Calculated properties

BeBPS in Pmn2$_1$ by HSE06 hybrid DFT -> calculated E$_{gap}$ 2.71 eV
KMoSbO$_5$ in P2$_1$/c by HSE06 hybrid DFT -> calculated E$_{gap}$ 4.36 eV
CsScP$_2$S$_6$ in P312 by DD-r2SCANH with spin-orbit coupling -> calculated E$_{gap}$ 4.45 eV
Tb$_2$MgNi$_6$Al$_9$ in P6/mmm by r2SCAN meta-GGA -> modulus of rigidity (G) 80 GPa, modulus of elasticity 198 GPa
MnFeNi6 in P4/mmm by r2SCAN meta-GGA -> site magnetic moment (max.) 3.57 μ_B, magnetization 1.44 T, Fermi-level spin polarization magnitude 31 %, magnetic energy difference ΔE = E$_{other}$ − E$_{FM}$ (lowest-energy other order) 63 meV per magnetic atom
Nb$_6$InSi in P$\bar{4}$ by r2SCAN meta-GGA -> cell volume per atom 18.2 Å³ per atom
ordered Mg$_{0.5}$Zn$_{0.5}$O in R$\bar{3}$m by r2SCAN meta-GGA -> net magnetic moment μ 0.00 μ_B/atom
HfNb$_4$O$_8$ in P6$_3$/mmc by HSE06 hybrid DFT -> calculated min. direct gap 1.97 eV, calculated SOC-corrected band gap 1.55 eV, crystal density 7.21 g/cc, E$_{hull}$ (compound itself excluded from the hull) 65 meV/atom
Sc$_2$Hf$_3$BP$_3$ in P6$_3$/mcm by DFT (PBEsol) -> crystal density 8.75 g/cc, E$_{hull}$ (compound itself excluded from the hull) 96 meV/atom, DOS at E$_F$ 0.47 per eV per atom
Sr$_3$LaBi$_3$ in C2 by HSE06 hybrid DFT -> calculated E$_{gap}$ 0.89 eV
ScHf$_2$ZrN$_4$ in P4/mmm by r2SCAN meta-GGA -> crystal density 9.82 g/cc, E$_{hull}$ (compound itself excluded from the hull) 29 meV/atom, cohesive energy of the solid 7.24 eV atom⁻¹, DOS at E$_F$ 0.25 per eV per atom
Rb$_2$Sn$_2$O$_3$ in R$\bar{3}$m by r2SCAN meta-GGA -> cell volume per atom 23.3 Å³ per atom [experiment: volume 23.07 Å³/atom (diffraction)]
Ag$_2$HgSiTe$_4$ in Pc, temperature: 300 by r2SCAN meta-GGA -> r2SCAN Boltzmann-transport lattice thermal conductivity κ$_l$ along the best-conducting direction at 300 K 0.47 W m-1 K-1, lattice contribution to the thermal conductivity at 300 K (directional average, single isotope per element, r2SCAN + BTE) 0.47 W m-1 K-1, Γ$_{4ph}$/Γ$_{total}$ of heat-carrying phonons at 300 K (r2SCAN, BTE) 29.2 %, phonon mean free path at 50% cumulative lattice thermal conductivity at 300 K (BTE, r2SCAN) 57.5 nm, a-axis lattice thermal conductivity at 300 K (r2SCAN, phonon BTE) 0.47 W m-1 K-1, b-axis lattice thermal conductivity at 300 K from the Boltzmann transport equation with r2SCAN 0.44 W m-1 K-1
Al$_2$GeSe in I$\bar{4}$2d by HSE06 hybrid DFT -> hole Fermi surface complexity factor (HSE06) 6.2, smallest eigenvalue of the HSE06 hole effective mass tensor 0.56 m_0, maximum effective mass of holes over all directions with the HSE06 hybrid functional 0.83 m_0, smallest HSE06-calculated vertical energy distance from the hole band to the next band near the VB edge 0.03 eV, assured HSE06 complexity factor for holes 1.9, assured hole density-of-states effective mass (HSE06) 1.48 m_0
HgTaO3 in P41212 by HSE06 hybrid DFT -> calculated min. direct gap 4.07 eV
In$_2$Se$_3$ in Cm, carriers: both by HSE06 hybrid DFT -> HSE06 electron effective mass along the lightest direction 0.31 m_0, HSE06 conduction-band effective mass in the heavy-mass direction 1.50 m_0, assured electron DOS mass m$_{de}$ calculated with the HSE06 hybrid functional 0.69 m_0, HSE06 Fermi surface complexity factor for electrons 3.6, assured n-type complexity factor calculated with the HSE06 hybrid functional 2.1, HSE06 minimum direct CB1–CB2 splitting near the CBM 0.08 eV
ScAlO$_3$ in C2/m, temperature: 300, grain: 20 by Boltzmann equation in r2SCAN -> lattice thermal conductivity (κ$_{xx}$ + κ$_{yy}$ + κ$_{zz}$)/3 at 300 K (r2SCAN, BTE) 26.15 W m-1 K-1, smallest eigenvalue of the κ$_L$ tensor at 300 K (r2SCAN-BTE) 17.25 W m-1 K-1, lattice thermal conductivity anisotropy ratio κ$_{max}$/κ$_{min}$ at 300 K (BTE, r2SCAN) 2.16, average phonon linewidth-to-frequency ratio at 300 K from the Boltzmann transport equation with r2SCAN 0.90 %, relative coherence contribution to the lattice thermal conductivity at 300 K (BTE, r2SCAN) 1.00 %, r2SCAN orientationally averaged lattice thermal conductivity κ$_{lat}$ for 20 nm grains at 300 K 8.6 W m-1 K-1
NiAs$_2$O$_6$ in P$\bar{3}$1m by r2SCAN+U -> cell volume per atom 9.8 Å³ per atom
WC in Fm-3m, (100) surface by r2SCAN meta-GGA -> surface formation energy 0.91 J/m2 [experiment: WC (P-6m2): mean surface energy 2.8 J/m²]
alpha-Si$_3$N$_4$ by G₀W₀@r2SCAN -> calculated minimum direct gap minus fundamental gap from G0W0, excluding exciton binding 0.07 eV
LiGaGe2P4 in I-42m by r2SCAN+rVV10 -> crystal density 3.62 g/cc, E$_{hull}$ (compound itself excluded from the hull) 39 meV/atom, cohesive energy of the solid 3.64 eV atom⁻¹
CuScO2 in P3m1 by r2SCAN+U -> crystal density 5.00 g/cc, E$_{hull}$ (compound itself excluded from the hull) 134 meV/atom
Tl$_3$AsS$_4$ in I$\bar{4}$3m by r2SCAN+rVV10 -> cell volume per atom 27.3 Å³ per atom [experiment: Tl3AsS4 (Pnma): volume 27.39 Å³/atom (diffraction)]
LuSc$_6$Se$_8$ in Fm$\bar{3}$m by r2SCAN meta-GGA -> energy width ΔE of the transparent range above the lowest plasmon resonance 0.00 eV, width of the spectral range with hyperbolic behavior 0.00 eV, C* value in CIELAB colour space 36, perceptual lightness L* 35, colour coordinate a* 17, yellowness (b*) -32
NaLi11Ag6BiSb5 in P-4m2 by Meep, on r2SCAN with the gap of HSE06 -> wire-grid polarizer extinction ratio at 365 nm 59.2 dB, wire-grid transmittance T at λ = 365 nm 57 %
β-PdBi$_2$ by linear response in PBEsol -> λ$_e$-ph 0.85 [experiment: PdBi2 (alpha, monoclinic centrosymmetric, C2/m): electron–phonon coupling constant 0.54 (single crystal, by McMillan's formula, heat capacity with McMillan analysis)]
Li$_3$AuZnGaAs$_3$(310) in C222$_1$ by r2SCAN meta-GGA -> surface formation energy 0.50 J/m2
BeCdZn$_2$P$_4$ in Pc by r2SCAN meta-GGA -> enthalpy of formation -0.17 eV atom⁻¹
Zr$_2$Se$_3$ in C2/m by r2SCAN+rVV10 -> intraband plasma frequency for a-axis polarisation 3.66 eV, ω$_p$ (E ∥ b) 4.13 eV, plasma energy along the c direction 3.05 eV, maximum plasma frequency over all directions 4.13 eV
WC-type RuB by r2SCAN meta-GGA -> cell volume per atom 10.1 Å³ per atom
Cs$_2$LiCu$_5$Se$_6$ in Pmn2$_1$ by r2SCAN meta-GGA -> crystal density 5.45 g/cc, E$_{hull}$ (compound itself excluded from the hull) 20 meV/atom, cohesive energy of the solid 3.33 eV atom⁻¹, DOS at E$_F$ 0.68 per eV per atom
Sc$_5$Si$_2$S$_3$ in C2/m, pair: S Si by a learned potential -> minimum MLIP antisite pair formation energy (cells relaxed with the MLIP, not with DFT) 0.31 eV, E(lowest other ordering) − E(crystal) from an ML potential (ML-relaxed cells without DFT relaxation, smallest cells only unless clearly negative in another) 8 meV/atom